DFT results

diamond-cubic Ge by AM05 => N(E) within ~0.4 eV of E$_F$ 0.037 states/eV per atom, VRH shear modulus G 46.89 GPa, aggregate Young's modulus Y (VRH) 113.6 GPa, C11 112.2 GPa, C12 42.31 GPa, C44 57.10 GPa [expt.: shear modulus = 55 GPa (polycrystal, 298 K), Young's modulus = 141 GPa (single crystal), C11 = 128.53 GPa (single crystal, 293 K, high purity), C12 = 48.3 GPa (single crystal, 298 K), C44 = 67.08 GPa (single crystal, 300 K)]